1. rhombohedral BiAlO₃ (space group R3c, #161): PBE+D3(BJ) (remark: without LO-TO splitting) top zone-centre optical mode 720 1/cm
2. NaCl-type HfC: DFT (PBEsol) (remark: without LO-TO splitting) top zone-centre optical mode 451 1/cm
3. trigonal Cd₈S₅Se₃ (space group P3m1, #156): DFT (PBEsol) (remark: without LO-TO splitting) top zone-centre optical mode 290 1/cm
4. trigonal Ti₂CN (space group P3̄m1, #164): r2SCAN meta-GGA (remark: without LO-TO splitting) top zone-centre optical mode 744 1/cm
5. rhombohedral MoSTe (space group R3m, #160), +3% equibiaxial strain in (0001), other strain components zero: DFT-LDA (remark: without LO-TO splitting) top zone-centre optical mode 402 1/cm
6. tetragonal HfZrO₄ (space group P4̄m2, #115), +1.5% biaxial strain parallel to (001): SevenNet-0 (machine-learned potential) (remark: without LO-TO splitting) top zone-centre optical mode 607 1/cm
7. rock-salt HfN: DFT (PBE) (remark: without LO-TO splitting) top zone-centre optical mode 487 1/cm
8. tetragonal Cd₂ZrTiO₄S₂ (space group I4mm, #107): DFT-LDA (remark: without LO-TO splitting) top zone-centre optical mode 847 1/cm
9. LiMg2Pt (space group Fm-3m), -1% biaxial strain in the (001) plane: DFT (PBEsol) (remark: without LO-TO splitting) top zone-centre optical mode 375 1/cm
10. InS, atomically thin sheet, uniaxially strained in-plane by +1.5%, normal to a shortest lattice vector: DFT (PBE) (remark: without LO-TO splitting) top zone-centre optical mode 275 1/cm
11. monoclinic BaCdOSe (space group Pm, #6): SevenNet-l3i5 (machine-learned potential) (remark: without LO-TO splitting) top zone-centre optical mode 425 1/cm
12. trigonal In₆PN₅ (space group P31m, #157): PET-OMAD-S (machine-learned potential) (remark: without LO-TO splitting) top zone-centre optical mode 560 1/cm
13. tetragonal NaAgSe (space group P4/nmm, #129), +1.5% equibiaxial strain in (001), other strain components zero: MACE-MPA-0 (machine-learned potential) (remark: without LO-TO splitting) top zone-centre optical mode 152 1/cm
14. orthorhombic Sn₂SSe (space group Pmn2₁, #31), at 4 GPa: rVV10 (remark: without LO-TO splitting) top zone-centre optical mode 247 1/cm
15. tetragonal MgZn₂O₃ (space group I4̄m2, #119), -2.4% biaxial strain parallel to (001): DFT (PBEsol) (remark: without LO-TO splitting) top zone-centre optical mode 602 1/cm
16. B1 PbS: rev-vdW-DF2 (remark: without LO-TO splitting) top zone-centre optical mode 61 1/cm; vs experimental value: highest zone-centre phonon = 65 cm⁻¹ (at 300 K)
17. WZ GaAs: PET-OMat-S+D3(BJ) (machine-learned potential) (remark: without LO-TO splitting) top zone-centre optical mode 263 1/cm; vs experimental value: GaAs (P63mc): highest zone-centre phonon = 267 cm⁻¹ (nanostructure, Raman scattering at room temperature)
18. tetragonal GeSiS₄ (space group P4̄m2, #115): SevenNet-l3i5+D3(BJ) (machine-learned potential) (remark: without LO-TO splitting) top zone-centre optical mode 584 1/cm
19. rhombohedral NbTe₂ (space group R3m, #160), using the MoTe₂ cell parameters: rVV10 (remark: without LO-TO splitting) top zone-centre optical mode 248 1/cm; vs experimental value: unstrained NbTe2 (monoclinic distorted 1T, C2/m): highest zone-centre phonon = 254.1 cm⁻¹ (Raman spectroscopy)
20. tetragonal Hf₂Sn₂PI (space group P4mm, #99): PET-OMat-S (machine-learned potential) (remark: without LO-TO splitting) top zone-centre optical mode 234 1/cm
21. Si5C3Ge2 (space group Imm2): PET-MAD-S 1.6 (machine-learned potential) (remark: without LO-TO splitting) top zone-centre optical mode 888 1/cm
22. rhombohedral GaAl₄PAs₄ (space group R3m, #160), -1% biaxial strain parallel to (0001): DFT (PBE) (remark: without LO-TO splitting) top zone-centre optical mode 428 1/cm
23. hexagonal WS₂ (space group P6₃/mmc, #194), +1% biaxial strain parallel to (0001): GFN1-xTB (tight binding) (remark: without LO-TO splitting) top zone-centre optical mode 444 1/cm; vs experimental value: WS2 (P63/mmc): highest zone-centre phonon = 438 cm⁻¹ (at 300 K, by infrared reflectance, on a pressed pellet)
24. tetragonal AgAl₃ (space group P4/mmm, #123), -3% equibiaxial strain in (001), other strain components zero: PET-OMAD-S (machine-learned potential) (remark: without LO-TO splitting) top zone-centre optical mode 331 1/cm